First-principles data

TiSiC<sub>2</sub> in P6<sub>3</sub>mc, hexagonal was studied in GW (G0W0 from PBEsol), where its calculated smallest direct gap equals 1.623 eV.
Within PET-OMat-S (machine-learned potential), C<sub>4</sub>Si in R-3m, rhombohedral is found to have a Voigt–Reuss–Hill shear modulus of 257.7 GPa, a VRH Young's modulus of 591.4 GPa, a c<sub>11</sub> of 602.9 GPa, a c<sub>12</sub> of 93.26 GPa, a c<sub>13</sub> of 91.51 GPa and a c<sub>33</sub> of 771.3 GPa.
Within DFT (r2SCAN), WC-type niobium nitride is found to have a density of 8.204 g/cc, a mean NN distance of 2.228 Å, an a-axis lattice constant of 2.950 Å, a cell parameter along the c axis of 2.872 Å and a shortest Nb nearest-neighbor distance of 2.228 Å. Measurements on NbN (P-6m2) find a = 2.95, c = 2.772 Å (WC type, N-deficient, NbN0.80-NbN0.90). Measurements on NbN (fcc, Fm-3m) find a density of 8.4 g/cm³ (298 K).
titanium dioxide in Fd-3m, cubic (-1.2% biaxial strain in the (001) plane) was studied in DFT-PBEsol, where its lowest zone-center optical phonon frequency (negative if imaginary) equals -47.20 1/cm, its mean electronic dielectric constant ε<sub>∞</sub> equals 3.224, its polarization-averaged long-wavelength refractive index equals 1.796 and its birefringence (n<sub>e</sub> − n<sub>o</sub>) equals 0.028. As measured, unstrained TiO2 (P42/mnm) has an electronic permittivity of 6.34 (average over crystal directions). As measured, unstrained TiO2 (phase not stated) has a refractive index of 2.7 (at 632 nm, 298 K). As measured, unstrained TiO2 (rutile, P42/mnm) has a size of the birefringence of 0.279 (single crystal, at 650 nm).
VNbTi<sub>2</sub>O<sub>8</sub> in Pmmm, orthorhombic was studied in PET-OMat-S (machine-learned potential), where its bulk modulus B equals 208 GPa.
half-Heusler yttrium palladium bismuthide was studied in DFT-PBE, where its lowest zone-center optical phonon frequency (negative if imaginary) equals 123.2 1/cm.
GeSiCSn in P3m1, trigonal (at 4 GPa) was studied in DFT-PBEsol, where its volume per atom equals 17.5 Å³ per atom.
Within hybrid DFT (HSE06), a sheet of InGe2SbS5 is found to have a calculated smallest direct gap of 1.225 eV.
A sheet of MoWTe<sub>4</sub> (+0.8% biaxial strain in its plane) was studied in HSE06@PBE, where its calculated bandgap energy equals 1.61 eV.
cubic barium fluoride in Fm-3m, cubic (-0.8% uniaxial strain along [111]) was studied in DFT-PBE (remark: without LO-TO splitting), where its highest-frequency Γ mode without LO–TO splitting equals 233 1/cm. Measurements on unstrained BaF2 (fluorite, Fm-3m) find a highest zone-centre phonon of 240.9 cm⁻¹ (single crystal, 300 K, Raman spectroscopy).
Within DFT-PBE, GaNd in Cmcm, orthorhombic (+2% biaxial strain in the (010) plane) is found to have a longest Ga–X distance (X = first-shell neighbor) of 2.654 Å and a strain perpendicular to the (010) plane of -1.841 %.
TaW2N3 in P-62c was studied in MACE-MPA-0 (machine-learned potential), where its Voigt–Reuss–Hill shear modulus equals 164.1 GPa, its VRH Young's modulus equals 437.9 GPa, its c<sub>11</sub> equals 688.2 GPa, its c<sub>12</sub> equals 369.5 GPa, its c<sub>13</sub> equals 270.7 GPa and its c<sub>33</sub> equals 765.2 GPa.
Within HSE06@PBE, yttrium orthoaluminate in R32, rhombohedral (+2% biaxial strain in the (0001) plane, other dimensions held) is found to have a calculated smallest direct gap of 5.672 eV.
Within DFT (r2SCAN), Ti<sub>3</sub>NbHf<sub>2</sub>C<sub>6</sub> in C2/m, monoclinic (-1.2% biaxial strain in the (001) plane) is found to have an average DOS within approximately ±0.4 eV of the Fermi level of 0.182 states/eV per atom, an elastic strain energy of 6.300 meV/atom and an average in-plane stress (σ<sub>xx</sub> + σ<sub>yy</sub>)/2 (tensile > 0) of -7.680 GPa.
Within DFT (LDA), tetragonal cesium superoxide in I4/mmm, tetragonal is found to have a lowest zone-center optical phonon frequency (negative if imaginary) of 154.5 1/cm.
Within hybrid DFT (HSE06), Ag<sub>3</sub>InO<sub>2</sub> in R-3m, rhombohedral (at 7.5 GPa) is found to have a calculated bandgap energy of 0.00 eV.
W<sub>3</sub>Ta<sub>3</sub>N<sub>4</sub> in P4mm, tetragonal (+1% uniaxial strain along [110], other dimensions held) was studied in DFT (r2SCAN), where its mean NN distance equals 2.187 Å, its minimum first-shell distance around N equals 2.171 Å and its longest N–X distance (X = first-shell neighbor) equals 2.294 Å.
Within MACE-MPA-0 (machine-learned potential), In<sub>2</sub>NbTaSe<sub>4</sub> in P-6m2, hexagonal (at 3 GPa) is found to have a volume per atom of 23.1 Å³ per atom.
NiZr<sub>3</sub>Si<sub>4</sub> in Pm, monoclinic was studied in SevenNet-0 (machine-learned potential), where its lowest zone-center optical phonon frequency (negative if imaginary) equals 88.85 1/cm.
Ga2AlN3 in P3m1 was studied in PBE0@PBE, where its calculated smallest direct gap equals 4.073 eV. In the lab, Ga2AlN3 (alloy, P63mc) shows a band gap of 4.09 eV (film, photoluminescence peak).
Rb2TaNbO6 in #225 was studied in DFT-PBEsol, where its formation energy from the elements equals -2.63 eV/atom.
Within DFT-PBEsol, MnZnTe2 in R3m (remark: not the ground state) is found to have a volume per atom of 29.0 Å³ per atom.
Pd<sub>2</sub>PtFe in Fm-3m, cubic (at 2 GPa) was studied in WC, where its net magnetic moment μ equals 0.96 μ_B/atom.
InGa4N5 in R3m was studied in LAK, where its CBM effective mass equals 0.15 m_e.
Within DFT (r2SCAN), AgCuVO3 in Pnna is found to have a net magnetic moment μ of 0.17 μ_B/atom.
Within CHGNet 0.3.0 (machine-learned potential), cubic rubidium selenide (at 2 GPa) is found to have a volume per atom of 39.8 Å³ per atom. Measurements on Rb2Se (Fm-3m) at ambient pressure find a volume of 42.97 Å³/atom (diffraction).
Within hybrid DFT (HSE06), AlBN2 in P-4m2 (+2% biaxial strain in the (110) plane, other dimensions held) is found to have a calculated bandgap energy of 4.38 eV.
Within DFT (r2SCAN), VTaO<sub>4</sub> in Pmmm, orthorhombic is found to have a formation energy from the elements of -2.84 eV/atom.
cubic LaAlO3 in Pm-3m (at 9 GPa) was studied in BLYP, where its volume per atom equals 11.0 Å³ per atom. Measurements on LaAlO3 (Pm-3m) at ambient pressure find a volume of 11.08 Å³/atom (diffraction).
Within PBEsol+D3, Mg<sub>4</sub>TeSe<sub>3</sub> in P-43m, cubic is found to have a formation energy from the elements of -1.11 eV/atom.
TaSiCSn in Pmm2, orthorhombic (at 10 GPa) was studied in SCAN, where its calculated bandgap energy equals 0.00 eV.
SbB<sub>3</sub>N<sub>4</sub> in Pmm2, orthorhombic was studied in r2SCAN+D4, where its calculated bandgap energy equals 0.00 eV.